CaPdVO5 (P-1) by r²SCAN -> total magnetic moment per atom 0.0 Bohr magnetons per atom
Sr3MgP (Pm-3m) by r2SCAN+rVV10 -> total magnetic moment per atom 0.0 Bohr magnetons per atom
CoNi4V3 (I4/mmm, tetragonal) by r²SCAN -> total magnetic moment per atom 0.3 Bohr magnetons per atom
Ba3BiO9Zr2 (P-3m1, trigonal) by r²SCAN -> total magnetic moment per atom 0.1 Bohr magnetons per atom
EuGeZn (P6_3/mmc, hexagonal) by r²SCAN -> total magnetic moment per atom 2.3 Bohr magnetons per atom [measured: saturation moment per atom 2.333 μB (hexagonal ZrBeSi-type, single crystal, in a saturating field, 1.8 K, SQUID magnetometry)]
IrMnRuSi (F-43m, cubic) by r²SCAN -> total magnetic moment per atom 0.0 Bohr magnetons per atom
CaCuF6 (P-1, triclinic) by r²SCAN -> total magnetic moment per atom 0.0 Bohr magnetons per atom
CoCrTa (Amm2, orthorhombic) by r²SCAN -> total magnetic moment per atom 0.6 Bohr magnetons per atom
CoCsO3Yb (Cmcm, orthorhombic) by r2SCAN+U -> total magnetic moment per atom 0.0 Bohr magnetons per atom
B7FFe3O13 boracite by r2SCAN+U -> total magnetic moment per atom 0.0 Bohr magnetons per atom
Co2Ga3Sc2 (C2/m, monoclinic) by r²SCAN -> total magnetic moment per atom 0.0 Bohr magnetons per atom
KCoSbF6 (P3) by r2SCAN+U -> total magnetic moment per atom 0.3 Bohr magnetons per atom